Calculated properties

We ran vdW-DF2 on CeB6 [Pm-3m, No. 221] and found that its formation energy is -0.54 eV/atom. In experiments on CeB6 (Pm-3m), the formation enthalpy is -81 kcal/mol (298 K). We ran PBE+U on perovskite KNiF3 [Pm-3m, No. 221] and found that its formation energy is -2.66 eV/atom. We ran MS2 on D03 Fe3Al and found that its formation energy is -0.14 eV/atom. When it is measured, the formation enthalpy is -78 kJ/mol (assessed experimental data). We ran PBE0 on Tb4GaSbS9 [Aea2, No. 41] and found that its formation energy is -1.76 eV/atom. When Sc5Pb3 [P6_3/mcm, No. 193] (at the r²SCAN equilibrium geometry) is calculated with RPA, the formation energy is -0.55 eV/atom. When it is measured, the formation enthalpy is -490 kJ/mol, or -0.635 eV per atom (give or take 0.03, by direct synthesis calorimetry). When LaOBr [P4/nmm] is calculated with revPBE+D3, the formation energy is -3.03 eV/atom. When In2Te3 [Imm2, No. 44] is calculated with DFT-PBEsol, the formation energy is -0.25 eV/atom. As measured, In2Te3 (cubic, F-43m) has a formation enthalpy of -191 kJ/mol. When rock-salt TmAs [Fm-3m, No. 225] is calculated with BLYP, the formation energy is -1.50 eV/atom. As measured, it has a formation enthalpy of -72.8 kcal/mol (NaCl structure). We ran DFT-PBEsol on Ba4Ru3O10 [Cmce, No. 64] and found that its formation energy is -2.02 eV/atom. When CsInTe2 [C2/c] is calculated with hybrid DFT (HSE06), the formation energy is -0.89 eV/atom. When BaMn2P2 [I4/mmm, No. 139] is calculated with vdW-DF-cx, the formation energy is -0.84 eV/atom. When Cs2SnP2Se6 [P2_1/c, No. 14] is calculated with hybrid DFT (HSE06), the formation energy is -0.69 eV/atom. When Ba2CuTeO6 [C2/m, No. 12] is calculated with DFT (r2SCAN), the formation energy is -2.00 eV/atom. When pyrite CoS2 is calculated with HSEsol, the formation energy is -0.57 eV/atom. In experiments on CoS2 (Pa-3), the formation enthalpy is -32.1 kcal/mol, or -0.464 eV/atom (cattierite, 298 K). When Cu3Au-type PdAu3 is calculated with BLYP, the formation energy is -0.07 eV/atom. In the lab, PdAu3 (alloy, Fm-3m) shows a formation enthalpy of -32 kJ/mol (298 K, direct reaction calorimetry). When σ-Ta2Al [P4_2/mnm, No. 136] is calculated with DFT-PBEsol, the formation energy is -0.24 eV/atom. In experiments on Ta2Al (P42/mnm), the formation enthalpy is -34.2 kJ/mol (298 K, Knudsen effusion mass spectrometry).